DFT results

Rh2P [Fm-3m], neutral Rh-on-P antisite, 24-atom cell by PBEsol → mean density of states in a window of roughly ±0.4 eV centred on EF 0.534 states/eV per atom
B2 AlRu, Sc(Al), 6.25% Sc doping by PBEsol → mean density of states in a window of roughly ±0.4 eV centred on EF 0.752 states/eV per atom
α-titanium trichloride [R-3, No. 148] by PBEsol → mean density of states in a window of roughly ±0.4 eV centred on EF 0.613 states/eV per atom, spin polarization ratio near the Fermi energy 91.75 %, largest atomic spin magnetic moment 0.874 μB
cubic Al4FeHgS8 [F-43m, No. 216], neutral V(Al), cell size N_atoms = 28 by PBEsol → mean density of states in a window of roughly ±0.4 eV centred on EF 0.400 states/eV per atom, spin polarization ratio near the Fermi energy -13.54 %, net μ_spin per cell 8.158 μB, largest atomic spin magnetic moment 3.417 μB
NbSnSe4 [P-3m1] by LDA → mean density of states in a window of roughly ±0.4 eV centred on EF 0.347 states/eV per atom
cubic GePb [F-43m, No. 216] by PBE → mean density of states in a window of roughly ±0.4 eV centred on EF 0.182 states/eV per atom
orthorhombic C2VW [Pmm2, No. 25], Cr(V), 12.5% Cr doping by PW91 → mean density of states in a window of roughly ±0.4 eV centred on EF 0.565 states/eV per atom
TaW [Cmmm], Mo substituting for W, 12.5% Mo by r2SCAN → mean density of states in a window of roughly ±0.4 eV centred on EF 0.694 states/eV per atom
monoclinic Au3Cu5Sn8 [P2/m, No. 10], Pb(Sn) (site 3 of 4), 1 in every 16 substituted by r²SCAN+rVV10 → mean density of states in a window of roughly ±0.4 eV centred on EF 0.333 states/eV per atom
trigonal Al10MoTi [P312, No. 149], neutral Ti(Al) (site 4 of 5), cell size N_atoms = 36 by LDA → mean density of states in a window of roughly ±0.4 eV centred on EF 0.477 states/eV per atom
orthorhombic O4TaW [Cmmm, No. 65], Br(O) (next to 2 Ta and 1 W), 12.5% Br doping by PBE → mean density of states in a window of roughly ±0.4 eV centred on EF 0.387 states/eV per atom
trigonal HfSeTe3Zr [P3m1, No. 156], Sb(Te) (site 2 of 6), 1 in every 18 substituted by optB88-vdW → mean density of states in a window of roughly ±0.4 eV centred on EF 0.308 states/eV per atom
cubic Cl6Cs2Ta [Fm-3m, No. 225] by TPSS (remark: doubtful: the average over energy may be far from the value at the Fermi level itself, and can even change the other way) → mean density of states in a window of roughly ±0.4 eV centred on EF 0.556 states/eV per atom
tetragonal Au2Mn [I4/mmm, No. 139] by PBE → mean density of states in a window of roughly ±0.4 eV centred on EF 0.354 states/eV per atom, spin polarization ratio near the Fermi energy -5.42 %, largest atomic spin magnetic moment 3.881 μB; vs expt.: ordered moment = 3.5 μB (for Mn)
InAl5As6 [P-3m1], neutral As vacancy (site 3 of 3), 36-atom cell by PBE → mean density of states in a window of roughly ±0.4 eV centred on EF 0.255 states/eV per atom
KSrNbPO6 [F-43m] by PBEsol → mean density of states in a window of roughly ±0.4 eV centred on EF 0.372 states/eV per atom
trigonal N4Nb2TaTi [P3m1, No. 156], +1.5% biaxial strain in the (0001) plane by PBE → mean density of states in a window of roughly ±0.4 eV centred on EF 0.319 states/eV per atom
BaFe2Al9 [P6/mmm] by r2SCAN → mean density of states in a window of roughly ±0.4 eV centred on EF 0.572 states/eV per atom
Ti2Pt3Se10 [P-3m1] by LDA → mean density of states in a window of roughly ±0.4 eV centred on EF 0.313 states/eV per atom
B2 PdCu [Pm-3m] by r2SCAN (remark: doubtful) → mean density of states in a window of roughly ±0.4 eV centred on EF 0.584 states/eV per atom
rhombohedral Ge5Sn3 [R3m, No. 160] by LDA → mean density of states in a window of roughly ±0.4 eV centred on EF 0.087 states/eV per atom
orthorhombic Si4Ta3V [Pmm2, No. 25], W(Ta) (site 2 of 3), 8.33% W doping by LDA → mean density of states in a window of roughly ±0.4 eV centred on EF 0.458 states/eV per atom
TiN (titanium nitride) by WC → mean density of states in a window of roughly ±0.4 eV centred on EF 0.412 states/eV per atom
orthorhombic Mg14SbSn [Amm2, No. 38], neutral Sb(Mg) (site 5 of 7), cell size N_atoms = 32 by LDA (remark: doubtful) → mean density of states in a window of roughly ±0.4 eV centred on EF 0.383 states/eV per atom